When TiFeRuSn (F-43m) is calculated with DFT-r2SCAN, the atomic volume is 15 Å3/atom.
When Ca₃AlO (Pm-3m) is calculated with DFT-r2SCAN, the atomic volume is 22 Å3/atom.
We ran DFT-r2SCAN on Co10SnB3 (Fm-3m) and found that its atomic volume is 10 Å3/atom.
When Cu₄As (I4/m) is calculated with DFT-r2SCAN, the atomic volume is 13 Å3/atom.
We ran DFT-r2SCAN on Ca₆CuZn₅ (Cmmm) and found that its atomic volume is 24 Å3/atom.
When KPH₂S₄ (I222) is calculated with DFT-r2SCAN, the atomic volume is 20 Å3/atom.
We ran DFT-r2SCAN on GdCo₃B₂ (P6/mmm) and found that its atomic volume is 11 Å3/atom. Experiment gives GdCo3B2 (P6/mmm) a volume of 11.15 Å³/atom (diffraction).
When Sc2Au4Zn5 (Fmmm) is calculated with DFT-r2SCAN, the atomic volume is 18 Å3/atom.
When La₃Pt₈Au (R3m) is calculated with DFT-r2SCAN, the atomic volume is 19 Å3/atom.
When AgIr₅S₈ (F-43m) is calculated with DFT-r2SCAN, the atomic volume is 18 Å3/atom.
We ran r2SCAN+rVV10 on C9H8BrN3O (P-1) and found that its atomic volume is 10 Å3/atom. In the lab, it shows a volume of 10.91 Å³/atom (150 K, diffraction).
When YbB₆ (Pm-3m) is calculated with DFT-r2SCAN, the atomic volume is 10 Å3/atom.